Simulation summary

Compound; Symmetry; System; Functional; Remark; Result; lab value
RuCuO₄ (010) surface; P2₁/c, no. 14; d_slab = 8.7 Å; HSE06; -; E_vac − EF 6.8 eV; -
Nb3Co8Pt; P3m1; Ta substituting for Nb (next to 12 Co, 1 Nb and 3 Pt), 1 in 9; PBEsol; not the ground state; ΔE_sub -0.2 eV; -
tetragonal SrTiO3; I4/mcm; Ba substituting for Sr, 1 in 8; BEEF-vdW; -; "calculated widest band gap in the vicinity of the Fermi level 1.817 eV; calculated highest occupied to lowest unoccupied eigenvalue gap 1.817 eV"; undoped SrTiO3 (perovskite, I4/mcm): band gap = 3.22 eV (single crystal, 8 K, photoluminescence)
VCuAl; -; slab cut parallel to the (001) plane, approximately 8 Å thick; optB86b-vdW; -; electronic density of states near the Fermi level (within about 0.2 eV) 0.601 states/eV per atom; -
BiGaO₃ (112̄0) surface; R3̄, no. 148; d_slab = 7.8 Å; HSE06; -; calculated energy band gap 4.3 eV; -
MnFeB₂; Amm2, no. 38; neutral manganese-on-iron antisite defect (Mn_Fe), 24 atoms per supercell; r2SCAN; -; "electronic density of states near the Fermi level (within about 0.4 eV) 0.343 states/eV per atom; spin polarisation in the vicinity of the Fermi level -7.47 %; net magnetic moment of the simulation cell (spin only) 26.58 Bohr magnetons; largest local magnetic moment (spin contribution) 2.600 Bohr magnetons"; -
Ba2PbF6; Immm; -; PET-MAD-S 1.6 (machine-learned potential); -; "G_VRH 25.74 GPa; Young's modulus E in the Hill approximation 68.37 GPa; Poisson's ratio (Voigt–Reuss–Hill average) 0.328; polycrystalline P-wave velocity 4.168 km/s; polycrystalline shear wave velocity 2.109 km/s; elastic-constant Debye temperature TD 263.8 K"; -
ordered Ge₀.₂₅Si₀.₇₅ (100) surface; P4̄m2, no. 115; hydrogen-terminated film, 5.8 Å thick; HSEsol; -; calculated energy band gap 2.1 eV; -
BaPtAs₂O₈; C2/m, no. 12; bismuth atom occupying an arsenic lattice site (Bi_As), sublattice concentration 1/6; LDA; -; "calculated widest band gap in the vicinity of the Fermi level 0.913 eV; calculated highest occupied to lowest unoccupied eigenvalue gap 0.913 eV"; -
Sc3Pd2NiSn3; P-62m; neutral Sn-on-Pd antisite, 27-atom cell; r2SCAN; -; "mean radial displacement of the defect's first coordination shell (positive outward) 0.128 Å; maximum displacement of a host atom from its unrelaxed position 0.372 Å"; -
α-Mg₂C₃; -; lead atom occupying a magnesium lattice site (Pb_Mg), sublattice concentration 1/16; HSE06; -; "calculated widest band gap in the vicinity of the Fermi level 2.093 eV; calculated highest occupied to lowest unoccupied eigenvalue gap 2.093 eV"; -
CaNi₂O₅ (100) surface; Pmmn, no. 59; d_slab = 3.6 Å; vdW-DF2; doubtful: it includes the strain energy of another functional's geometry; specific surface energy 0.6 J m⁻²; -
HfZrAsP; P63mc; -; HISS; -; electronic density of states near the Fermi level (within about 0.4 eV) 0.203 states/eV per atom; -
Mg₂Ti₃AlS₈; R3̄m, no. 166; neutral vacancy on the titanium sublattice (V_Ti), 28 atoms per supercell; r2SCAN; -; "mean radial displacement of the defect's first coordination shell (positive outward) 0.050 Å; maximum displacement of a host atom from its unrelaxed position 0.172 Å"; -
Sr₂TiSnO₆; Fm3̄m, no. 225; -; LDA; -; "G_VRH 107.2 GPa; Young's modulus E in the Hill approximation 269.8 GPa; Poisson's ratio (Voigt–Reuss–Hill average) 0.259; polycrystalline P-wave velocity 7.434 km/s; polycrystalline shear wave velocity 4.243 km/s; elastic-constant Debye temperature TD 609.6 K"; -
Ca2Rh4Sn3Sb; C222; -; r2SCAN; -; "unit-cell parameter a 6.344 Å; lattice parameter b 6.345 Å; unit-cell parameter c 10.61 Å"; -
Y₂Nb₃C₄; C2/m, no. 12; -; r2SCAN; -; electronic density of states near the Fermi level (within about 0.4 eV) 0.317 states/eV per atom; -
V₈Ru (110) surface; I4/mmm, no. 139; d_slab = 12.6 Å; HSE06; -; electronic density of states near the Fermi level (within about 0.2 eV) 0.857 states/eV per atom; -
Au₅In₅Sn₂Bi₃; R3m, no. 160; -; r2SCAN; -; "unit-cell parameter a 4.657 Å; unit-cell parameter c 61.77 Å"; -
AgInS₂ (100) surface; Pmn2₁, no. 31; d_slab = 10.3 Å; r2SCAN; -; "⟨dNN⟩ 2.433 Å; slab thickness between the outermost nuclei 9.234 Å; shortest interatomic distance 2.353 Å"; -
Pd₃Au; I4/mmm, no. 139; neutral vacancy on the palladium sublattice (V_Pd) (site 1 of 2), supercell of 32 atoms, under gold-rich conditions; PBEsol; -; E_f 1.2 eV; -
Mg₂PdBi; P4/mmm, no. 123; silver atom occupying a magnesium lattice site (Ag_Mg), sublattice concentration 1/16; r2SCAN; -; electronic density of states near the Fermi level (within about 0.4 eV) 0.326 states/eV per atom; -
NaLiCa2In2F12; P3; -; PBEsol; -; energy of mixing ΔE_mix (reference states: NaCaInF₆ and LiCaInF₆, both in space group P3) 2.799 meV atom⁻¹; -
AgCuIn₂Se₂Te₂; C2, no. 5; bismuth atom occupying a tellurium lattice site (Bi_Te), sublattice concentration 1/8; r2SCAN; -; "unit-cell parameter a 8.619 Å; lattice parameter b 12.36 Å; unit-cell parameter c 6.138 Å; average distance from the dopant site to its 4 nearest neighbors 2.825 Å; change in average atomic volume 0.381 %"; -